Computed values

We ran r2SCAN+U on FeCr2O4 in I41/amd and found that its volume is 10.6 Å³ per atom. Experimentally, FeCr2O4 (Fd-3m) has a volume of 10.50 Å³/atom (diffraction).

When KNi₂TiO₃(AsO₄) in R3̄, no. 148 is calculated with r2SCAN+U+rVV10, the volume is 12.7 Å³ per atom.

We ran DFT-r2SCAN on HfTiN₂ (hafnium titanium nitride) in P6₃/mmc, no. 194 and found that its volume is 10.5 Å³ per atom.

We ran DFT-r2SCAN on Li₄Mg₂GeSi₃Te₄S₈ in P1, no. 1 and found that its volume is 24.2 Å³ per atom.

We ran r2SCAN+rVV10 on PtInTe (platinum indium telluride) in Pbca, no. 61 and found that its volume is 22.8 Å³ per atom.

We ran DFT-r2SCAN on Ac₃Ta₃N₈ (actinium tantalum nitride) in P4/mbm, no. 127 and found that its volume is 14.8 Å³ per atom.

When Ra₂MgH₂O₂ in I4/mmm, no. 139 is calculated with DFT-HSE06, the volume is 17.8 Å³ per atom.

We ran r2SCAN+rVV10 on Sc₆S₇ (scandium sulfide) in P3̄, no. 147 and found that its volume is 18.9 Å³ per atom.

We ran DFT-r2SCAN on Ca₆ZrO₈ (calcium zirconium oxide) in Cmc2₁, no. 36 and found that its volume is 13.8 Å³ per atom.

When Dy₂CF₂ in P4/nmm, no. 129 is calculated with r2SCAN+rVV10, the volume is 13.7 Å³ per atom.

When KTlBa₅Nb₈O₂₆ in Cm, no. 8 is calculated with DFT-r2SCAN, the volume is 15.7 Å³ per atom.

We ran DFT-r2SCAN on Hg₂Sc₆N₃S₂ in P3̄m1, no. 164 and found that its volume is 15.7 Å³ per atom.

When Zr4Pb3C2 in P3m1 is calculated with DFT-r2SCAN, the volume is 20.0 Å³ per atom.

We ran r2SCAN+rVV10 on CaSiN₂ in I4̄2d, no. 122 and found that its volume is 11.9 Å³ per atom. Measurements on CaSiN2 (Pbca) find a volume of 12.11 Å³/atom (150 K, diffraction).

We ran r2SCAN+rVV10 on Bi₂₃MoAs₈Te₂₃Se in P1, no. 1 and found that its volume is 33.2 Å³ per atom.

We ran DFT-r2SCAN on ScTaBC in Cmcm, no. 63 and found that its volume is 12.2 Å³ per atom.

When Cu2Nb3O10 in P21/c is calculated with DFT-r2SCAN, the volume is 11.2 Å³ per atom.

We ran DFT-PBEsol on Lu₄GaTe₃ (lutetium gallium telluride) in Cmmm, no. 65 and found that its volume is 25.9 Å³ per atom.

We ran r2SCAN+U on Sr₃Ca₉N₈ (strontium calcium nitride) in R3̄, no. 148 and found that its volume is 19.6 Å³ per atom.

When DyUO₄ (dysprosium uranium oxide) in Fd3̄m, no. 227 is calculated with DFT-r2SCAN, the volume is 12.7 Å³ per atom.

We ran DFT-r2SCAN on FeCo7Si16 in Fm-3m and found that its volume is 12.5 Å³ per atom.

We ran r2SCAN+rVV10 on CoTa₂F₁₂·2H₂O in P1, no. 1 and found that its volume is 12.7 Å³ per atom.

When (As4S6)(S8)3 in P1 is calculated with r2SCAN+D4, the volume is 28.1 Å³ per atom.

We ran DFT-r2SCAN on ZrNb₂C₂ (zirconium niobium carbide) in R3̄m, no. 166 and found that its volume is 13.7 Å³ per atom.

We ran DFT-r2SCAN on Mo₆Ni₃GaN₂ (molybdenum nickel gallium nitride) in P2₁, no. 4 and found that its volume is 12.3 Å³ per atom.

When La₇Cu₁₆TaO₃₂ (lanthanum copper tantalum oxide) in P2, no. 3 is calculated with r2SCAN+U, the volume is 11.7 Å³ per atom.

When Ca₆Pd₁₆Al₇ intermetallic in Fm3̄m, no. 225 is calculated with DFT-r2SCAN, the volume is 17.4 Å³ per atom.

We ran r2SCAN+rVV10 on Cs₅Th₄Ir₁₂Si₈B₄ in Cmmm, no. 65 and found that its volume is 26.3 Å³ per atom.

We ran DFT-r2SCAN on KInO₂ (potassium indium oxide) in P6₃/mmc, no. 194 and found that its volume is 14.5 Å³ per atom.

We ran r2SCAN+rVV10 on Mg₃In₂AlP₃Se₂S in Pmn2₁, no. 31 and found that its volume is 24.3 Å³ per atom.

When SrIn2Ta2O7 in I4/mmm is calculated with r2SCAN+rVV10, the volume is 16.8 Å³ per atom.

When Tl₂SrSb₄O₁₂ in R3̄, no. 148 is calculated with r2SCAN+rVV10, the volume is 15.9 Å³ per atom.